Calculated properties

GaNaCs2I4 in #10 by HSE03 → computed smallest direct gap 3.752 eV
BiMgSbF12 in #1, biaxial ε_∥ = +1.5%, (001) plane by HSE12 → computed smallest direct gap 5.603 eV
Sn2ZrS4Se2 in #156, at p = 1 GPa by B1WC → computed smallest direct gap 2.044 eV
CuCsC2 in #131 by PBEsol → computed smallest direct gap 1.573 eV
ordered Al1.5Ga0.5SbBi in #42, uniaxially strained by -3% along [010] by CAM-B3LYP+SOC → computed smallest direct gap 2.408 eV, strain energy per atom 7.901 meV atom⁻¹, uniaxial stress (+ tensile, − compressive) -2.810 GPa
wurtzite ZnTe in P63mc, +1.2% shear strain between [11-20] and [0001] by r2SCAN → computed smallest direct gap 1.830 eV [lab value: ZnTe (P63mc): band gap 2.3 eV (nanostructure, micro-photoluminescence of single nanowires at room temperature)]
Al2B2AsBi3 in C2, on the lattice of Ga2B2AsBi3 by HSE06 → computed smallest direct gap 0.563 eV
HgBr2 in #156 by rev-vdW-DF2 → computed smallest direct gap 1.486 eV [lab value: HgBr2 (Cmc21): band gap 3.3 eV]
SnHf2SSe5 in #156 by DSH → computed smallest direct gap 1.995 eV
Cu2HfSe3 in P21/m by optB88-vdW (remark: doubtful: the result may owe much to the strain of another method's geometry) → computed smallest direct gap 0.643 eV
α-cristobalite SiO2 in P41212, +2% biaxial strain in the (100) plane by LDA → computed smallest direct gap 5.976 eV [lab value: unstrained SiO2 (P42/mnm): optical gap 8.75 eV (single crystal, 290 K, optical absorption threshold)]
Ca2LaTaO6 in C2/m, +2.25% shear strain between [100] and [010] by AM05 → computed smallest direct gap 3.617 eV
Zn2STe in P3m1, +2.4% biaxial strain in the (11-20) plane, other dimensions held by HISS → computed smallest direct gap 1.325 eV, strain energy per atom 12.21 meV atom⁻¹, average in-plane stress (σ_xx + σ_yy)/2 (tensile > 0) 3.236 GPa
AgIn2PSe2 in I-4m2, +1% biaxial strain in the (001) plane, other dimensions held by CAM-B3LYP → computed smallest direct gap 3.357 eV
InGa5P5Sb in P3m1, +2.4% biaxial strain in the (0001) plane, other dimensions held by HSE06 → computed smallest direct gap 0.375 eV, strain energy per atom 14.34 meV atom⁻¹, average in-plane stress (σ_xx + σ_yy)/2 (tensile > 0) 4.019 GPa
MgP4 in #14 by M06-HF → computed smallest direct gap 5.296 eV